Computed values

Measurements on unstrained Sb2Se3 (orthorhombic, Pnma) find a smallest direct gap of 1.17 eV (298 K). Within HSE06@PBE, Sb2Se3 in Pnma (+1.5% biaxial strain in the (100) plane) is found to have a theoretical direct gap Eg,dir of 1.277 eV.
Within GGA-PBEsol, Ti2W2CoCu3 in I4mm is found to have a theoretical VBM–CBM gap of 0.00 eV.
Measurements on unstrained CaF2 (Fm-3m) find a band gap of 11.8 eV. Within r²SCAN, cubic calcium difluoride (+0.75% [110] uniaxial strain) is found to have a theoretical VBM–CBM gap of 7.95 eV.
MoCr2O9 in P-3m1, No. 164 was studied in AM05, where its heat of formation equals -1.49 eV per atom.
CoNi2Si6 in Immm (+1% uniaxial strain along [010]) was studied in r²SCAN, where its DOS within ~0.2 eV of EF equals 0.126 states/eV per atom, its energy difference ΔE with respect to the unstrained lattice equals 0.420 meV atom⁻¹ and its axial stress under uniaxial loading (tensile positive) equals 1.246 GPa.
Within r²SCAN, cubic caesium silver antimony bromide ((001) biaxial strain, ε = -3%) is found to have a mean atomic volume of 34.2 Å³/atom.
Within MACE-MPA-0 (machine-learned potential), ZnMgO2 in C2/m, No. 12 is found to have a mean atomic volume of 9.9 Å³/atom.
As measured, BaSrTi2O6 (alloy, Pm-3m) has a smallest direct gap of 3.96 eV (film, optical transmittance). BST 50/50 (BaSrTi2O6) in P4/mmm, No. 123 was studied in GGA-PBEsol, where its theoretical direct gap Eg,dir equals 2.042 eV.